Computed values

compound; space group; case; theory; cell volume per atom [A^3/atom]; lab value
CaO3; Aea2; -; hybrid DFT (HSE06); 12.2; -
ordered Bi4Sn0.5Ge2.5O12; I-4; -; r²SCANh; 15.7; -
K16Na16(TeSO2)(TeO3)15; P1; -; DFT (r2SCAN); 19.0; -
MnPt7Ge2; I4/mmm; -; DFT (r2SCAN); 16.0; -
MoP4 (molybdenum tetraphosphide); C2/c; -; DFT (r2SCAN); 16.3; -
YScO3 (yttrium orthoscandate); Ibca; -; DFT (r2SCAN); 13.4; -
Ba2Zr5O9; P4/mmm; -; DFT (r2SCAN); 14.8; -
Pd2Au; I4/mmm; -; DFT (r2SCAN); 15.8; -
cubic trihafnium tetranitride; -; -; DFT (r2SCAN); 10.8; volume 10.75 Å³/atom (diffraction)
Ca4Zr4Ge7BO28; P1; -; DFT (r2SCAN); 13.2; -
AgHg2GaSe4; I-4; -; r²SCAN+rVV10; 26.7; -
Na2TiTeO6; R3; -; hybrid DFT (HSE06); 12.4; -
Ga4TiO8; Cmc21; no spin; DFT (r2SCAN); 10.3; -
YZrRu2; P4/mmm; -; DFT (r2SCAN); 18.4; -
ScCd2; P6/mmm; -; DFT (r2SCAN); 21.5; -
MgPd14Ga; P4/mmm; -; DFT (r2SCAN); 14.9; -
Ca3SnTe4; R-3m; -; r²SCANh; 32.6; -
ordered In0.875Ga0.125P; F-43m; -; r²SCAN+rVV10; 24.8; -
Hf7SiO16; Pc; -; DFT (r2SCAN); 11.3; -
L10 PtZn; P4/mmm; -; DFT (r2SCAN); 14.2; volume 14.40 Å³/atom (diffraction)
AgMg2GaS4; Pmn21; -; hybrid DFT (HSE06); 22.3; -
Sb3Se4; C2/m; -; r²SCAN+D4; 27.9; -
GdFe4B; P6/mmm; -; DFT (r2SCAN); 13.2; -
BiAl(BO3)2; R-3; -; DFT (r2SCAN); 10.2; -
2H-barium nickel trioxide; P63/mmc; -; r²SCAN+U+rVV10; 13.0; volume 13.20 Å³/atom (diffraction)
Cu2SnSeS2; Cmc21; -; DFT (r2SCAN); 21.0; -
Nd3SbO7; Cmcm; -; DFT (r2SCAN); 14.4; -
Ni34Mn3O40; I4/mmm; -; r²SCAN+U; 9.4; -
Hf3Ru3SnAs2; P-62m; -; DFT (r2SCAN); 17.0; -
In2SbSe; P4/mmm; -; DFT (PBEsol); 25.8; -
Y2GaSn; P21/m; -; DFT (PBEsol); 24.9; -
Zr2TiTe4; C2/m; -; r²SCAN+rVV10; 26.4; -